First-principles data

* hexagonal Fe$_2$Si (P-62m, no. 189), at 6 GPa: PBEsol+SOC magnetic moment 1.09 μB/atom
* Mg2RuIn (P63/mmc): PET-OMAD-S (machine-learned potential) volume 19.0 Å³/atom
* tetragonal CrNi$_6$As (P4/mmm, no. 123), on the lattice of CrNi6Sb: MVS (remark: doubtful: the cells may be in different spin or electronic states, so their differences needn't come from the stated change) magnetic moment 0.82 μB/atom
* PtCuAl3 (I4mm): v2-sregTM calculated band gap 0.00 eV
* hexagonal Mn$_2$SbN (P-6m2, no. 187): r2SCAN+rVV10 (remark: not the ground state) density of states within about 0.2 eV of the Fermi level 0.685 states/eV per atom, mean Fermi velocity 3.548 10⁵ m/s, spin polarisation near the Fermi level 0.62 %, largest spin moment on one atom 3.709 μB
* hexagonal ordered Si$_{0.5}$Ge$_{0.5}$ (P-6m2, no. 187), -0.75% biaxial strain in the (10-10) plane: HSE lattice constant c 12.74 Å, density 3.972 g/cm³, mean distance to the nearest neighbour 2.377 Å, shortest distance from Ge to its first shell of neighbours 2.384 Å, longest distance from Ge to its first shell of neighbours 2.460 Å, strain normal to the (10-10) plane 0.332 %
* Zr3Ti3Pb2 (P-6m2): r²SCAN density 8.299 g/cm³, mean distance to the nearest neighbour 3.063 Å, lattice constant a 6.184 Å, lattice constant c 5.024 Å, mean distance from the Pb site to its 12 nearest neighbours 3.094 Å
* NaC2N3 (Pnma), on the lattice of AgC2N3: HSE calculated band gap 5.44 eV
* stannite-type Cu$_2$HgGeS$_4$, +2% uniaxial strain along [100], other dimensions held: GGA-PBEsol energy relative to the unstrained cell 1.993 meV/atom, uniaxial stress, positive in tension 2.039 GPa
* BeNi2Si (P4/mmm): GW (G0W0@PBEsol) calculated band gap 0.00 eV
* tetragonal Ta$_4$HfW$_5$ (P4/mmm, no. 123): r²SCAN volume 17.1 Å³/atom
* Al5As7GaIn (R3m, rhombohedral): r²SCAN volume 23.6 Å³/atom
* rhombohedral CeCdPO (R-3m, no. 166), on the lattice of CeZnPO: BEEF-vdW magnetic moment 0.25 μB/atom
* YTeSe2O (P4/nmm): r²SCAN calculated band gap 0.00 eV
* Ge2S3Se, sheet, on the lattice of Sn2S3Se: LDA ionization potential 6.75 eV
* trigonal Zr$_3$TaAl$_2$C$_2$ (P-3m1, no. 164): PET-MAD-S 1.6 (machine-learned potential) formation energy -0.71 eV/atom
* SrRh2S6 (P-31m): HSE (remark: without LO-TO splitting) highest zone-center phonon 325 cm-1
* Cu3ZnAl2 (Immm): GGA-PBEsol lattice constant a 4.128 Å, lattice constant b 5.971 Å, lattice constant c 12.38 Å, density 6.746 g/cm³, mean distance to the nearest neighbour 2.541 Å, shortest distance from Cu to another atom 2.538 Å
* monoclinic SeBr$_3$ (Cm, no. 8), at 2 GPa: HSE06+D3 calculated band gap 2.29 eV
* tetragonal BaIrSn (P4/nmm, no. 129): HSE calculated band gap 0.00 eV
* BiF3 (P63/mmc), at 5 GPa: r²SCAN volume 12.5 Å³/atom [measured: BiF3 (Fm-3m) at ambient pressure: volume = 12.10 Å³/atom (295 K, diffraction)]
* trigonal CsSrBiBr$_6$ (P-31c, no. 163), on the lattice of CsCaBiBr6: GGA-PBEsol electron effective mass 1.81 m_e
* triclinic C$_3$H$_{20}$Cl$_2$N$_2$O$_5$Pt (P-1, no. 2), at 1 GPa: r2SCAN+rVV10 (remark: doubtful: the cell isn't fully relaxed) volume 8.3 Å³/atom [measured: C3H20Cl2N2O5Pt (P-1) at ambient pressure: volume = 9.32 Å³/atom (150 K, diffraction)]
* cubic Nb$_3$Ag (Pm-3n, no. 223): HSE volume 17.7 Å³/atom
* cubic CuNb (Pm-3m, no. 221): LDA formation energy 0.20 eV/atom
* tetragonal RhAu$_8$ (I4/mmm, no. 139), +3% uniaxial strain along [001], other dimensions held: r²SCAN density of states within about 0.2 eV of the Fermi level 0.452 states/eV per atom, energy relative to the unstrained cell 7.668 meV/atom, uniaxial stress, positive in tension 4.879 GPa
* tetragonal ordered In$_{0.6}$Al$_{0.4}$P (P4/mmm, no. 123): GGA-PBEsol reflectance at 589 nm 58.95 %, refractive index at 589 nm 4.135, extinction coefficient at 589 nm 3.732, refractive index at 193 nm 0.740, extinction coefficient at 193 nm 2.426
* trigonal ordered SnTe$_{0.25}$S$_{1.75}$ (P3m1, no. 156), +1.5% biaxial strain in the (0001) plane: r2SCAN+D3(BJ) (remark: doubtful) hole mass (harmonic mean over directions) 0.550 m_e
* HfZr4CN4 (R3m): MACE-MPA-0 (machine-learned potential) bulk modulus 260 GPa
* A15 Ti3Ir (Pm-3n): GAM volume 15.8 Å³/atom [measured: volume = 15.64 Å³/atom (diffraction)]
* tetragonal RhPt$_5$Al$_4$ (P4/mmm, no. 123): GGA-PBEsol bulk modulus 218 GPa
* Sr4ZnCd (P4/nmm): vdW-DF-cx density of states within about 0.4 eV of the Fermi level 0.764 states/eV per atom